Calculated properties

ordered Sn0.5Ge0.5Se2 in P-3m1, trigonal
functional: r2SCAN meta-GGA
remark: doubtful: it includes the strain energy of another functional's geometry
E_f: -0.24 eV per atom

Zn2Ge in Fm-3m, cubic
functional: PET-OMat-S (machine-learned potential)
E_f: 0.08 eV per atom

TiPtSe4 in P2/m, monoclinic
functional: MACE-MPA-0 (machine-learned potential)
remark: doubtful: it includes the strain energy of another functional's geometry
E_f: -0.66 eV per atom

Ge2Al2Te5 in P-3m1
functional: rev-vdW-DF2
E_f: -0.25 eV per atom

Hf3As2S3 in P-62m, hexagonal
functional: MACE-MPA-0 (machine-learned potential)
E_f: -1.10 eV per atom

ordered Zr0.5Ti0.5C in C2/m, monoclinic
functional: DFT (PBEsol)
E_f: -0.85 eV per atom

orthorhombic YVO3, started as P21/c
functional: r2SCAN meta-GGA
remark: doubtful: it includes the strain energy of another functional's geometry
E_f: -3.33 eV per atom

cubic double perovskite Ba2YTaO6
functional: LAK
E_f: -3.55 eV per atom

InGaSe2 in P-6m2
functional: revPBE+D3(BJ)
E_f: -0.51 eV per atom

ordered NiGe0.5Si0.5 in P21/c, monoclinic
functional: MACE-MPA-0 (machine-learned potential)
E_f: -0.41 eV per atom

CuSbSe2 in Pmn21, orthorhombic
functional: PET-MAD-S 1.6 (machine-learned potential)
remark: doubtful: it includes the strain energy of another functional's geometry
E_f: -0.04 eV per atom
experiment: CuSbSe2 (Pnma): formation enthalpy = -98.49 kJ/mol (powder, 298 K, EMF)

LaY3Pt4Bi4 in Cm
functional: DFT (PBE)
remark: doubtful: it includes the strain energy of another functional's geometry
E_f: -0.98 eV per atom